## ErScSb in P4/nmm
PBE results
V/N: 25.3 Å3/atom

## CaHf2SnO6 in R-3
PBE results
formation energy from the elements: -2.92 eV/atom

## Ba2VO4 in I4/mmm, bands: r2scan
r2SCAN results
bandwidth W of the frontier d states: 2.10 eV
largest hopping integral in the frontier d bands: 0.236 eV
energy spread of the frontier d-orbital levels: 0.31 eV

## LiCaN in Cmcm
r2SCAN results
magnetic moment per atom: 0.00 μB/atom

## cesium hexachloroniobate(V) in R-3m
r2SCAN results
V/N: 31.4 Å3/atom

## Zr2Te3Cl4 in P1
r2SCAN+rVV10 results
mass density: 4.25 g/cc
energy above the lowest-energy combination of other phases: 101 meV per atom
cohesion energy: 4.22 eV/atom

## RbNaCu6S4 in P-1
HSE06 results
Eg (HSE06): 1.48 eV

## Hf6Ru3Au4Sn7 in R3
r2SCAN results
formation energy from the elements: -0.44 eV/atom

## Li3LuIn2Pb2 in Pmmm
r2SCAN results
mass density: 7.40 g/cc
energy above the lowest-energy combination of other phases: 112 meV per atom
cohesion energy: 2.73 eV/atom
density of states at the Fermi energy: 0.36 per eV per atom

## ThSi2-type BaGe2 in I41/amd, compare: structure
PBEsol results
V_PBEsol: 27.09 Å3/atom
E_f (PBEsol): -0.566 eV/atom
experimental value: volume = 27.76 Å³/atom (diffraction)

## KBiO2 in R-3m
r2SCAN+rVV10 results
V/N: 17.2 Å3/atom
experimental value: KBiO2 (C2/c): volume = 18.92 Å³/atom (diffraction)

## LiLu2NbO6 in Pmn21
r2SCAN results
mass density: 7.11 g/cc
energy above the lowest-energy combination of other phases: 25 meV per atom
cohesion energy: 6.70 eV/atom

## Li3Al in Fm-3m
PBE results
V/N: 16.8 Å3/atom

## NaMn2CrO6 in C2/c
PBEsol results
mass density: 3.96 g/cc

## Fe3O2Br5 in Imm2
r2SCAN+U+rVV10 results
formation energy from the elements: -0.87 eV/atom

## TlRhTe2 in R-3m, no spin
r2SCAN results
bulk modulus B0: 45 GPa